We ran PBE+U on CsGdGeSe4 in P212121 and found that its unit cell dimension a is 6.847 angstrom, its lattice constant b is 7.172 angstrom and its cell parameter along the c axis is 18.80 angstrom.

When NbAg in P4/nmm is calculated with r2SCAN meta-GGA, the unit cell dimension a is 3.422 angstrom, the cell parameter along the c axis is 6.118 angstrom, the crystallographic density D$_x$ is 9.307 g cm⁻³, the average nearest-neighbour interatomic distance is 2.790 angstrom, the shortest center-to-vertex distance in the Ag coordination polyhedron is 2.811 angstrom and the largest Ag–ligand distance in the first coordination shell is 3.422 angstrom.

When VSn$_2$S$_6$ in P$\bar{3}$m1 is calculated with PBE+D3(BJ), the unit cell dimension a is 3.547 angstrom, the cell parameter along the c axis is 16.99 angstrom, the crystallographic density D$_x$ is 4.312 g cm⁻³, the average nearest-neighbour interatomic distance is 2.508 angstrom, the shortest center-to-vertex distance in the S coordination polyhedron is 2.425 angstrom and the largest S–ligand distance in the first coordination shell is 2.551 angstrom.

We ran GGA-PBE on α-iron(II) sulphate (uniaxial strain ε = -1.2% along [100]) and found that its unit cell dimension a is 5.246 angstrom, its lattice constant b is 8.153 angstrom, its cell parameter along the c axis is 6.786 angstrom, its crystallographic density D$_x$ is 3.476 g cm⁻³, its average nearest-neighbour interatomic distance is 1.582 angstrom and its shortest center-to-vertex distance in the O coordination polyhedron is 1.482 angstrom. As measured, unstrained FeSO4 (α, CrVO4 type, Cmcm) has a density of 3.65 g/cm³ (powder, X-ray density).

We ran DFT-LDA on BeGa in P$\bar{6}$m2 (P = 8 GPa) and found that its unit cell dimension a is 2.719 angstrom, its cell parameter along the c axis is 3.635 angstrom, its crystallographic density D$_x$ is 5.619 g cm⁻³, its average nearest-neighbour interatomic distance is 2.402 angstrom and its mean bond length between the Ga site and its 12 nearest neighbours is 2.560 angstrom.

We ran GGA-PBE on PtAuSn2 in P-3m1 and found that its unit cell dimension a is 4.289 angstrom, its cell parameter along the c axis is 5.579 angstrom, its crystallographic density D$_x$ is 11.76 g cm⁻³ and its average nearest-neighbour interatomic distance is 2.786 angstrom.

We ran GGA-PBE on NbCr$_2$Si$_6$ in C222 ((001)-plane biaxial strain: +1%) and found that its unit cell dimension a is 4.655 angstrom, its lattice constant b is 7.962 angstrom, its cell parameter along the c axis is 6.398 angstrom, its crystallographic density D$_x$ is 5.118 g cm⁻³, its average nearest-neighbour interatomic distance is 2.483 angstrom and its shortest center-to-vertex distance in the Cr coordination polyhedron is 2.451 angstrom.

We ran GGA-PBE on CsAgF3 perovskite in I4/mcm (+4.5% biaxial strain in the (001) plane) and found that its unit cell dimension a is 6.879 angstrom, its cell parameter along the c axis is 8.574 angstrom, its crystallographic density D$_x$ is 4.875 g cm⁻³, its average nearest-neighbour interatomic distance is 2.325 angstrom, its shortest center-to-vertex distance in the Cs coordination polyhedron is 3.262 angstrom and its largest Cs–ligand distance in the first coordination shell is 3.439 angstrom. Measurements on unstrained CsAgF3 (I4/mcm) find a = 6.489, c = 8.52 Å (diffraction).

When Y$_2$Se$_2$Te in I$\bar{4}$m2 (P = 2 GPa) is calculated with GGA-PBEsol, the unit cell dimension a is 4.255 angstrom, the cell parameter along the c axis is 17.46 angstrom, the crystallographic density D$_x$ is 4.866 g cm⁻³, the average nearest-neighbour interatomic distance is 2.752 angstrom, the shortest center-to-vertex distance in the Se coordination polyhedron is 2.660 angstrom and the largest Se–ligand distance in the first coordination shell is 2.770 angstrom.

When InGa$_3$Al$_2$N$_6$ in Cm is calculated with r2SCAN meta-GGA, the unit cell dimension a is 16.81 angstrom, the lattice constant b is 3.208 angstrom, the cell parameter along the c axis is 5.210 angstrom, the crystallographic density D$_x$ is 5.463 g cm⁻³, the average nearest-neighbour interatomic distance is 1.928 angstrom and the β angle of the conventional unit cell is 90.09 °.

When CoPtNi$_2$Si$_4$ in Pm ((010)-plane biaxial strain: +2%) is calculated with GGA-PBE, the unit cell dimension a is 5.359 angstrom, the lattice constant b is 3.281 angstrom, the cell parameter along the c axis is 11.87 angstrom, the crystallographic density D$_x$ is 7.699 g cm⁻³, the average nearest-neighbour interatomic distance is 2.317 angstrom and the shortest center-to-vertex distance in the Co coordination polyhedron is 2.276 angstrom.

We ran DFT-LDA on Ta$_2$TiN$_3$ in P$\bar{6}$m2 (P = 4 GPa) and found that its unit cell dimension a is 2.881 angstrom, its cell parameter along the c axis is 8.321 angstrom, its crystallographic density D$_x$ is 12.54 g cm⁻³, its average nearest-neighbour interatomic distance is 2.158 angstrom and its mean bond length between the Ti site and its 6 nearest neighbours is 2.144 angstrom.

We ran GGA-PBEsol on NiCuAl2 in P4/mmm and found that its unit cell dimension a is 2.893 angstrom, its cell parameter along the c axis is 5.846 angstrom, its crystallographic density D$_x$ is 5.978 g cm⁻³, its average nearest-neighbour interatomic distance is 2.497 angstrom, its shortest center-to-vertex distance in the Cu coordination polyhedron is 2.551 angstrom and its largest Cu–ligand distance in the first coordination shell is 2.551 angstrom.

When Cu$_3$Al$_2$ in C2/m is calculated with GGA-PBEsol, the unit cell dimension a is 8.629 angstrom, the lattice constant b is 2.908 angstrom, the cell parameter along the c axis is 6.324 angstrom, the crystallographic density D$_x$ is 6.392 g cm⁻³, the average nearest-neighbour interatomic distance is 2.526 angstrom and the β angle of the conventional unit cell is 126.8 °. Experiment gives Cu3Al2 (δ) a density of 6.25 g/cm³.

When Ga$_4$Al$_2$P$_3$Sb$_3$ in P$\bar{4}$m2 (P$\bar{4}$m2 site ordering, fraction of unlike pairs = 44%) is calculated with GGA-PBE, the unit cell dimension a is 4.139 angstrom, the cell parameter along the c axis is 17.59 angstrom, the crystallographic density D$_x$ is 4.361 g cm⁻³ and the average nearest-neighbour interatomic distance is 2.492 angstrom.

We ran GGA-PBEsol on In$_2$NP in P3m1 and found that its unit cell dimension a is 3.818 angstrom, its cell parameter along the c axis is 6.378 angstrom, its crystallographic density D$_x$ is 5.663 g cm⁻³, its average nearest-neighbour interatomic distance is 2.266 angstrom, its shortest center-to-vertex distance in the In coordination polyhedron is 2.164 angstrom and its largest In–ligand distance in the first coordination shell is 2.550 angstrom.

When SnSb2Se2Te2 in R3m is calculated with rev-vdW-DF2, the unit cell dimension a is 4.240 angstrom, the cell parameter along the c axis is 40.18 angstrom, the crystallographic density D$_x$ is 6.175 g cm⁻³ and the average nearest-neighbour interatomic distance is 2.939 angstrom.

We ran GGA-PBEsol on BaSrRu2O6 in Fm-3m (-1.5% biaxial strain in the (111) plane) and found that its unit cell dimension a is 7.856 angstrom, its crystallographic density D$_x$ is 7.171 g cm⁻³, its average nearest-neighbour interatomic distance is 2.121 angstrom, its shortest center-to-vertex distance in the O coordination polyhedron is 1.964 angstrom, its largest O–ligand distance in the first coordination shell is 1.964 angstrom and its lattice strain perpendicular to the (111) planes is 1.344 %.

When CoAg$_3$ in Pmm2 (uniaxial strain ε = +1.5% along [100]) is calculated with GGA-PBEsol, the unit cell dimension a is 2.770 angstrom, the lattice constant b is 4.569 angstrom, the cell parameter along the c axis is 4.833 angstrom, the crystallographic density D$_x$ is 10.38 g cm⁻³, the average nearest-neighbour interatomic distance is 2.752 angstrom and the shortest center-to-vertex distance in the Co coordination polyhedron is 2.770 angstrom.

When wurtzite lithium fluoride in P6$_3$mc ((11$\bar{2}$0)-plane biaxial strain: -1%) is calculated with GGA-PBEsol, the unit cell dimension a is 3.083 angstrom, the cell parameter along the c axis is 4.753 angstrom, the crystallographic density D$_x$ is 2.178 g cm⁻³, the average nearest-neighbour interatomic distance is 1.858 angstrom, the shortest center-to-vertex distance in the Li coordination polyhedron is 1.858 angstrom and the largest Li–ligand distance in the first coordination shell is 1.871 angstrom. Experimentally, unstrained LiF (Fm-3m) has a density of 2650 kg/m³ (298 K).

We ran GGA-PBEsol on Fe$_5$Co$_2$Pt$_2$Ni in P4/mmm and found that its unit cell dimension a is 2.664 angstrom, its cell parameter along the c axis is 16.81 angstrom, its crystallographic density D$_x$ is 11.78 g cm⁻³ and its average nearest-neighbour interatomic distance is 2.483 angstrom.

We ran GGA-PBE on tetragonal pentamolybdenum trisilicide in I4/mcm ((001)-plane biaxial strain: +1%) and found that its unit cell dimension a is 9.784 angstrom, its cell parameter along the c axis is 4.880 angstrom, its crystallographic density D$_x$ is 8.018 g cm⁻³, its average nearest-neighbour interatomic distance is 2.531 angstrom, its shortest center-to-vertex distance in the Mo coordination polyhedron is 2.440 angstrom and its largest Mo–ligand distance in the first coordination shell is 3.288 angstrom. As measured, unstrained Mo5Si3 (W5Si3 type, I4/mcm) has a = 9.648, c = 4.91 Å. As measured, unstrained Mo5Si3 (tetragonal, I4/mcm) has a density of 8.24 g/cm³.

We ran DFT-LDA on Pb$_2$Si$_3$C$_3$Sn$_2$ in R3m (P = 16 GPa) and found that its unit cell dimension a is 3.101 angstrom, its cell parameter along the c axis is 55.52 angstrom, its crystallographic density D$_x$ is 8.322 g cm⁻³, its average nearest-neighbour interatomic distance is 2.156 angstrom, its shortest center-to-vertex distance in the C coordination polyhedron is 1.793 angstrom and its largest C–ligand distance in the first coordination shell is 2.012 angstrom.

When ordered Hf$_{0.25}$Zr$_{0.75}$O$_2$ in P$\bar{4}$m2 ((001)-plane biaxial strain: -1.5%) is calculated with GGA-PBEsol, the unit cell dimension a is 3.524 angstrom, the cell parameter along the c axis is 10.40 angstrom, the crystallographic density D$_x$ is 7.456 g cm⁻³, the average nearest-neighbour interatomic distance is 2.057 angstrom, the shortest center-to-vertex distance in the O coordination polyhedron is 2.049 angstrom and the largest O–ligand distance in the first coordination shell is 2.061 angstrom.